Computed values

HSE12s predicts that Ag in Im-3m (+3.6% uniaxial strain along [001], other dimensions held) has a DOS within ~0.2 eV of E_F of 0.244 states/eV per atom and a Fermi velocity averaged over the Fermi surface of 16.16 10⁵ m/s.

LDA predicts that ordered Hf0.5Zr0.5IrCoTl in P-4m2 has a DOS within ~0.2 eV of E_F of 0.620 states/eV per atom, a near-E_F spin polarization of 6.24 % and a highest spin moment of any atom of 0.816 μ_B.

LDA+SOC predicts that Si2Se3 in P-31m has a DOS within ~0.2 eV of E_F of 0.388 states/eV per atom.

LDA gives CuO in P6_3mc a DOS within ~0.2 eV of E_F of 1.186 states/eV per atom.

r2SCAN predicts that In3Te4 in R-3m (-3% uniaxial strain along [0001]) has a DOS within ~0.2 eV of E_F of 0.200 states/eV per atom.

r2SCAN gives Ga4CoIrSc2 in Amm2 (+1% biaxial strain in the (001) plane) a DOS within ~0.2 eV of E_F of 0.619 states/eV per atom, an energy relative to the unstrained structure of 2.010 meV atom⁻¹ and an avg. in-plane stress (+ = tension) of 2.225 GPa.

vdW-DF3-opt2 predicts that Fe4Sr2GeP3 in Amm2 has a DOS within ~0.2 eV of E_F of 0.511 states/eV per atom.

MS1 predicts that IrCoAl2 in P4/mmm (+3% biaxial strain in the (001) plane, other dimensions held) has a DOS within ~0.2 eV of E_F of 0.245 states/eV per atom, a Fermi velocity averaged over the Fermi surface of 5.544 10⁵ m/s, a near-E_F spin polarization of 23.34 %, a highest spin moment of any atom of 0.680 μ_B, an energy relative to the unstrained structure of 32.98 meV atom⁻¹ and an avg. in-plane stress (+ = tension) of 13.18 GPa.

r2SCAN predicts that B2 CdO (at 12 GPa) has a DOS within ~0.2 eV of E_F of 0.204 states/eV per atom and a Fermi velocity averaged over the Fermi surface of 1.543 10⁵ m/s.

HSE06 gives Mo2WTe6 in C2/m (-1.2% biaxial strain in the (001) plane) (remark: doubtful: the average over energy may be far from the value at the Fermi level itself, and can even change the other way) a DOS within ~0.2 eV of E_F of 0.369 states/eV per atom.

HSE12+SOC predicts that B2 YMg in Pm-3m has a DOS within ~0.2 eV of E_F of 0.854 states/eV per atom, a Fermi velocity averaged over the Fermi surface of 4.370 10⁵ m/s, a G_Hill of 27.93 GPa, a Hill-averaged Young's modulus of 69.50 GPa, an elastic stiffness constant C11 of 61.42 GPa and an elastic stiffness constant C12 of 37.15 GPa. Experiment gives it a shear modulus of 26.8 GPa (Voigt average from measured stiffnesses), a C11 of 53.3 GPa and a C12 of 36.4 GPa.

r2SCAN predicts that NbV5 in Cmmm (-0.5% biaxial strain in the (001) plane) has a DOS within ~0.2 eV of E_F of 1.610 states/eV per atom, an energy relative to the unstrained structure of 0.605 meV atom⁻¹ and an avg. in-plane stress (+ = tension) of -1.319 GPa.

LDA+SOC gives GaCe in Cmcm a DOS within ~0.2 eV of E_F of 4.173 states/eV per atom, a highest spin moment of any atom of 0.553 μ_B and a highest atom-resolved orbital moment m_L in absolute value of 0.405 μ_B.

MVS predicts that NpSbTe in P4/nmm has a DOS within ~0.2 eV of E_F of 0.207 states/eV per atom, a near-E_F spin polarization of 7.84 % and a highest spin moment of any atom of 3.892 μ_B.

LDA gives Sc2Rb2Sb2S in I4/mmm a DOS within ~0.2 eV of E_F of 0.278 states/eV per atom.

BLYP predicts that AlMgYLa in P4mm has a DOS within ~0.2 eV of E_F of 0.871 states/eV per atom and a Fermi velocity averaged over the Fermi surface of 2.132 10⁵ m/s.

r²SCAN+SOC gives GaNbHf2 in Cmcm a DOS within ~0.2 eV of E_F of 0.791 states/eV per atom.

r2SCAN gives Zn4Pd3Mn in P4/mmm (-1% biaxial strain in the (001) plane) a DOS within ~0.2 eV of E_F of 0.423 states/eV per atom, a near-E_F spin polarization of -9.94 % and a highest spin moment of any atom of 3.493 μ_B.

r2SCAN gives Ga2ZnIr2Co2Cr in P4mm a DOS within ~0.2 eV of E_F of 0.409 states/eV per atom, a near-E_F spin polarization of 22.88 % and a highest spin moment of any atom of 2.200 μ_B.

WC predicts that Pd7Co in Fm-3m (remark: doubtful: the cell isn't fully relaxed) has a DOS within ~0.2 eV of E_F of 1.678 states/eV per atom, a near-E_F spin polarization of -47.33 % and a highest spin moment of any atom of 2.213 μ_B.

OFR2 predicts that NiCo3 in R-3m (-3% biaxial strain in the (0001) plane) has a DOS within ~0.2 eV of E_F of 0.920 states/eV per atom, a Fermi velocity averaged over the Fermi surface of 3.514 10⁵ m/s, a near-E_F spin polarization of -69.41 % and a highest spin moment of any atom of 1.661 μ_B.

PBEsol gives Ni3PdSc4 in R-3m (-1% biaxial strain in the (0001) plane) a DOS within ~0.2 eV of E_F of 0.673 states/eV per atom, an energy relative to the unstrained structure of 2.009 meV atom⁻¹ and an avg. in-plane stress (+ = tension) of -2.026 GPa.

r2SCAN predicts that NiPdMn2Sb2 in R3m (-1% biaxial strain in the (0001) plane) has a DOS within ~0.2 eV of E_F of 0.282 states/eV per atom, a near-E_F spin polarization of 45.10 % and a highest spin moment of any atom of 4.034 μ_B.

HSE06 predicts that RbAg3I6 in Cmmm has a DOS within ~0.2 eV of E_F of 0.243 states/eV per atom.

r2SCAN gives BiCoO in R-3m a DOS within ~0.2 eV of E_F of 0.520 states/eV per atom and a highest spin moment of any atom of 2.509 μ_B.

r²SCAN+D3(BJ) gives W2N3 in P63/mmc (at 3 GPa) a DOS within ~0.2 eV of E_F of 0.349 states/eV per atom.

vdW-DF-cx gives Bi3Sc4Se in Cmmm (at 4.5 GPa) a DOS within ~0.2 eV of E_F of 0.370 states/eV per atom.

HSE12 predicts that IrCo3TaNb in R3m (remark: doubtful: it relaxed to a cell whose proportions differ from the given one's by over 8%) has a DOS within ~0.2 eV of E_F of 0.477 states/eV per atom, a near-E_F spin polarization of 22.30 % and a highest spin moment of any atom of 1.993 μ_B.

LDA gives ordered Hf0.25Ti0.75C in Pmmm a DOS within ~0.2 eV of E_F of 0.291 states/eV per atom.

WC gives rock-salt NpSb a DOS within ~0.2 eV of E_F of 3.873 states/eV per atom, a Fermi velocity averaged over the Fermi surface of 0.660 10⁵ m/s, a near-E_F spin polarization of 96.28 % and a highest spin moment of any atom of 3.539 μ_B. Experiment gives it an ordered moment of 2.5 μB (for Np, by neutron diffraction, on a polycrystal).

r2SCAN gives ZnSnBi2 in Pmmn a DOS within ~0.2 eV of E_F of 0.451 states/eV per atom.

HSE06 gives Al3Cu3Ru in R3m (+2% uniaxial strain along [11-20], other dimensions held) a DOS within ~0.2 eV of E_F of 0.363 states/eV per atom, an energy relative to the unstrained structure of 3.378 meV atom⁻¹ and a σ_uniaxial (tensile > 0) of 3.711 GPa.